cadmium chlorapatite (Cd5(PO4)3Cl): calculated and measured properties

Volume: calculated: r2SCAN 12.74 Å³/atom | expt.: 12.42 Å³/atom (diffraction)